compound  space group  case  theory  remark  result  measured
HfZrVN3  #156  -  r²SCAN+rVV10  doubtful  density of states N(E) averaged over approximately E_F ± 0.4 eV 0.547 states/eV per atom  -
Pb4SeS3  Pm-3m  +1.2% biaxial strain in the (001) plane  PBE  without LO-TO splitting  maximum zone-center phonon frequency (no LO-TO splitting) 106 cm^-1  -
Rb5AgTe3  P-62m  at 2 GPa  PBEsol  -  volume 39.8 A^3/atom  -
α-cuprous tetrachloroaluminate  -  shear strain of +4.5% between the [001] and [110] directions  PBEsol  -  harmonic average of the effective mass of holes over crystal directions 2.528 m_e; strain energy 1.844 meV per atom; τ_shear 0.546 GPa  -
ferroelectric sodium nitrite  -  -  LDA  -  volume 12.1 A^3/atom  volume = 13.83 Å³/atom (diffraction)
GaBAsSb  #160  -  PBE  -  volume 21.1 A^3/atom  -
HfSnSe4  -  sheet, in the unit cell of HfSnS4  PW91  -  calculated bandgap energy 0.00 eV  -
L10 TiGa  -  under uniaxial strain of -1.2% in the [001] direction  r2SCAN  -  lowest q = 0 optical phonon frequency ν_opt (minus sign if imaginary) 206.4 cm^-1  -
ScAl2GaO6  #146  -  LDA  -  electron band mass 0.45 m_e  -
Zr4CoAu  #97  shear strain of +3.6% between the [100] and [001] directions  PW91  -  calculated bandgap energy 0.00 eV  -
SiGe  P-6m2  +0.8% biaxial strain in the (0001) plane  MACE-MPA-0 (machine-learned potential)  -  volume 22.1 A^3/atom  -
NaCl-type lanthanum monoarsenide  -  +1% strain along [111], no Poisson relaxation  PBEsol  without LO-TO splitting  maximum zone-center phonon frequency (no LO-TO splitting) 129 cm^-1  -
ordered Zn0.5Hg0.5Se  #115  -  r2SCAN  -  lowest q = 0 optical phonon frequency ν_opt (minus sign if imaginary) 30.97 cm^-1  -
ordered W0.5Mo0.5Te2  -  sheet, -1.6% in-plane biaxial strain  Stillinger-Weber (force field)  -  strain energy 6.384 meV per atom; average in-plane stress (tensile positive) -1.790 N/m  -
ordered Zr0.5Hf0.5O2  #115  at 3 gigapascals  PBE  -  relative volume change -1.706 %  -
ordered Hf0.5Ti0.5C  #59  -  PBE+SOC  doubtful: it includes the strain energy of another functional's geometry  formation energy -0.89 eV per atom  -
Mo2N (dimolybdenum nitride)  #164  -  r²SCAN+rVV10  -  density of states N(E) averaged over approximately E_F ± 0.2 eV 0.714 states/eV per atom; mean magnitude of the group velocity on the Fermi surface 4.593 10⁵ m/s  -
K2PdH4  #139  -  PBEsol  -  volume 18.2 A^3/atom  -
ordered In0.25Ga0.75S  #156  under uniaxial strain of -3% in the [1-100] direction  PBE+D3(BJ)  -  volume 22.4 A^3/atom  -
RuIr  #123  -  AM05  -  density of states N(E) averaged over approximately E_F ± 0.2 eV 0.925 states/eV per atom; mean magnitude of the group velocity on the Fermi surface 6.699 10⁵ m/s  -
MnTiO3  R3c  -  MACE-MPA-0 (machine-learned potential)  -  volume 11.5 A^3/atom  MnTiO3 (R-3): volume = 10.89 Å³/atom (diffraction)
Mg5ZnO6  #12  shear strain of +4.5% between the [001] and [010] directions  PBE  -  calculated bandgap energy 3.59 eV  -
Ta5N6  #193  -  PET-MAD-S 1.6 (machine-learned potential)  -  volume 11.1 A^3/atom  volume = 10.92 Å³/atom (diffraction)
Sc5SbSe4Te5  #8  -  revPBE  doubtful  electron band mass 0.59 m_e  -